First-principles data

CsI (Fm-3m), -1.5% biaxial strain in the (001) plane by PET-MAD-S 1.6 (machine-learned potential) (remark: without LO-TO splitting) → maximum zone-center phonon frequency (no LO-TO splitting) 69 cm-1 [experiment: unstrained CsI (Pm-3m): highest zone-centre phonon 63.71 cm⁻¹ (measured phonon dispersion)]
fluorite-type CoSi₂ (Fm3̄m) by GFN1-xTB (tight binding) (remark: without LO-TO splitting) → maximum zone-center phonon frequency (no LO-TO splitting) 337 cm-1
3R-WS2 (R3m) by GFN1-xTB (tight binding) (remark: without LO-TO splitting) → maximum zone-center phonon frequency (no LO-TO splitting) 445 cm-1 [experiment: WS2 (P63/mmc): highest zone-centre phonon 438 cm⁻¹ (at 300 K, by infrared reflectance, on a pressed pellet)]
β-Si3N4 (P63/m) by DFT (r2SCAN) (remark: without LO-TO splitting) → maximum zone-center phonon frequency (no LO-TO splitting) 1069 cm-1 [experiment: highest zone-centre phonon 1047 cm⁻¹ (Raman)]
ordered In₀.₅Ga₀.₅P (P3m1) by GFN1-xTB (tight binding) (remark: without LO-TO splitting) → maximum zone-center phonon frequency (no LO-TO splitting) 370 cm-1 [experiment: In0.5Ga0.5P (alloy, F-43m): highest zone-centre phonon 372 cm⁻¹ (infrared transmission)]
MgSnN2 (P3m1) by PET-OMat-S (machine-learned potential) (remark: without LO-TO splitting) → maximum zone-center phonon frequency (no LO-TO splitting) 629 cm-1
SnSiSSe₃ (P3m1) by PET-MAD-S 1.6+D3(BJ) (machine-learned potential) (remark: without LO-TO splitting) → maximum zone-center phonon frequency (no LO-TO splitting) 471 cm-1
ordered Mg₀.₅Hg₀.₅I₂ (P4̄m2), +1.5% biaxial strain in the (001) plane by PBE+D3(BJ) (remark: without LO-TO splitting) → maximum zone-center phonon frequency (no LO-TO splitting) 291 cm-1
Ge₁₁Sn (P3m1) by SevenNet-0 (machine-learned potential) (remark: without LO-TO splitting) → maximum zone-center phonon frequency (no LO-TO splitting) 205 cm-1
TaZr₂CGe₂ (P3m1) by PET-OMAD-S (machine-learned potential) (remark: without LO-TO splitting) → maximum zone-center phonon frequency (no LO-TO splitting) 710 cm-1
K₃Au₃Sb₂ (R3̄m), +1.5% uniaxial strain along [0001], other dimensions held by PET-OMat-S (machine-learned potential) (remark: without LO-TO splitting) → maximum zone-center phonon frequency (no LO-TO splitting) 178 cm-1
ZrS₂, 2D sheet, +0.75% biaxial strain in its plane by DFT (r2SCAN) (remark: without LO-TO splitting) → maximum zone-center phonon frequency (no LO-TO splitting) 343 cm-1
Y₂InGaO₆ (R3), on the lattice of Sc2InGaO6 by MACE-MPA-0 (machine-learned potential) (remark: without LO-TO splitting) → maximum zone-center phonon frequency (no LO-TO splitting) 693 cm-1
NaSnIBr₂ (P4/mmm) by DFT (PBEsol) (remark: without LO-TO splitting) → maximum zone-center phonon frequency (no LO-TO splitting) 108 cm-1
Sr₃ReH₇ (P6₃/mmc) by PET-OMat-S (machine-learned potential) (remark: without LO-TO splitting) → maximum zone-center phonon frequency (no LO-TO splitting) 1656 cm-1
TiSiO₄ (I4₁md), on the lattice of GeSiO4 by DFT (PBE) (remark: without LO-TO splitting) → maximum zone-center phonon frequency (no LO-TO splitting) 908 cm-1
HfSiCSn (P3m1) by PET-MAD-S 1.6 (machine-learned potential) (remark: without LO-TO splitting) → maximum zone-center phonon frequency (no LO-TO splitting) 843 cm-1
In6AlN7 (C2/m) by SevenNet-l3i5 (machine-learned potential) (remark: without LO-TO splitting) → maximum zone-center phonon frequency (no LO-TO splitting) 563 cm-1
Lu₂IrCoC₂ (Pmmm) by MACE-MPA-0 (machine-learned potential) (remark: without LO-TO splitting) → maximum zone-center phonon frequency (no LO-TO splitting) 843 cm-1
Mg2AsCl (P3m1), +1.2% biaxial strain in the (0001) plane by PBE+D3(BJ) (remark: without LO-TO splitting) → maximum zone-center phonon frequency (no LO-TO splitting) 351 cm-1
HfPdSi (Pnma) by r2SCAN+rVV10 (remark: without LO-TO splitting) → maximum zone-center phonon frequency (no LO-TO splitting) 369 cm-1
ordered Sn₀.₂Si₀.₈C (P3m1) by PET-OMAD-S (machine-learned potential) (remark: without LO-TO splitting) → maximum zone-center phonon frequency (no LO-TO splitting) 896 cm-1
ZrN (P6₃/mmc), +1.6% biaxial strain in the (0001) plane by PET-OMAD-S (machine-learned potential) (remark: without LO-TO splitting) → maximum zone-center phonon frequency (no LO-TO splitting) 631 cm-1
B1 AgCl, -1.6% uniaxial strain along [001] by DFT (PBE) (remark: without LO-TO splitting) → maximum zone-center phonon frequency (no LO-TO splitting) 113 cm-1 [experiment: unstrained AgCl (Fm-3m): highest zone-centre phonon 119 cm⁻¹ (25 K, far-infrared reflection)]